Computed values

Pb3HgS4 (P-43m)
functional: PET-OMAD-S (machine-learned potential)
volume: 32.2 Å³ per atom

BaTl2O4 (Cmcm), +0.5% strain applied along the [001] axis
functional: PET-OMAD-S (machine-learned potential)
volume: 15.6 Å³ per atom

Ta2Ir3Co3 (Pm)
functional: r2SCAN meta-GGA
volume: 13.5 Å³ per atom

rock-salt ScN (Fm-3m)
functional: MACE-MPA-0 (machine-learned potential)
volume: 11.5 Å³ per atom
lab value: volume 11.39 Å³/atom (diffraction)

Hg3Zn5S5Se3 (P3m1), (0001) biaxial strain, ε = -1%
functional: SOGGA
volume: 22.1 Å³ per atom

Ba2SrUO6 (Fm-3m)
functional: DFT (PBEsol)
volume: 17.3 Å³ per atom

Nb3Si2 (P4/mbm), (110) biaxial strain, ε = -3%
functional: SCAN
volume: 15.3 Å³ per atom

CoNi5 (P4/mmm), +1.5% biaxial strain in the (001) plane
functional: r2SCAN meta-GGA
volume: 10.7 Å³ per atom

BaBiO3 (Pm-3m), at 16 GPa
functional: DFT-LDA
volume: 14.6 Å³ per atom
lab value: BaBiO3 (C2/m) at ambient pressure: volume 16.51 Å³/atom (diffraction)

Ni2Ag2In5Bi (P3m1)
functional: DFT (PBEsol)
volume: 20.6 Å³ per atom

UCd2O5 (C2/c), (001) biaxial strain, ε = +3%
functional: r2SCAN meta-GGA
volume: 14.8 Å³ per atom

ScAgSn2Se4 (P-1), P-1 order
functional: PET-OMat-S (machine-learned potential)
volume: 25.4 Å³ per atom

ZnGaAsS (R3m), (0001) biaxial strain, ε = +0.8%
functional: PET-MAD-S 1.6 (machine-learned potential)
volume: 21.6 Å³ per atom

TiPtTe4 (P2/m), at 1 GPa
functional: DFT-LDA
volume: 25.0 Å³ per atom

PbSr4O5 (C2/m)
functional: DFT (PBEsol)
volume: 17.0 Å³ per atom

Ba3SnTe3S (Cm)
functional: DFT (PBEsol)
volume: 36.9 Å³ per atom

TaNbRu2Cu4 (Pmm2)
functional: r2SCAN meta-GGA
volume: 13.7 Å³ per atom

Lu2TaNbO8 (P-1)
functional: MACE-MPA-0 (machine-learned potential)
volume: 12.1 Å³ per atom

BST50 (P4mm), (001) biaxial strain, ε = -0.8%
functional: rigid-ion Morse (force field)
remark: doubtful
volume: 12.4 Å³ per atom

ordered Si0.5Ge0.5 (P-6m2), (10-10) biaxial strain, ε = -0.75%
functional: HSE06 hybrid DFT
volume: 21.1 Å³ per atom

Cd2HfTiO6 (R3), +3% strain applied along the [0001] axis
functional: N12
volume: 12.5 Å³ per atom

BaCaZnSe3 (Cm)
functional: r2SCAN meta-GGA
volume: 28.7 Å³ per atom

ZrRuIr2 (P4/mmm)
functional: r2SCAN meta-GGA
volume: 15.4 Å³ per atom

Cs4RbCuSb2 (R-3m), +1% strain applied along the [1-100] axis
functional: DFT (PBEsol)
volume: 42.3 Å³ per atom